DFT results

With WC, we obtain for Al2AsP (R3m) (+2.4% biaxial strain in the (0001) plane) a theoretical Eg of 1.24 eV.
Calculations on CdSSeZn (P3m1) (at 6 GPa) with PW91 yield a theoretical Eg of 0.80 eV. When Cd0.5Zn0.5S0.5Se0.5 (wurtzite, P63mc) is measured, the band gap is 2.43 eV (film, 300 K, optical transmission).